First-principles data

We ran HSE12s on L12 MnNi3 [Pm-3m] (+1% uniaxial strain along [110]) (remark: doubtful: the cell isn't fully relaxed) and found that its atomic volume is 13.1 Å^3/atom. Experiment gives unstrained MnNi3 (Pm-3m) a volume of 11.60 Å³/atom (diffraction). When TaNb2Ag6In3 [Cmmm, no. 65] is calculated with optB88-vdW (remark: doubtful: it includes the strain energy of another functional's geometry), the heat of formation is 0.22 eV/atom.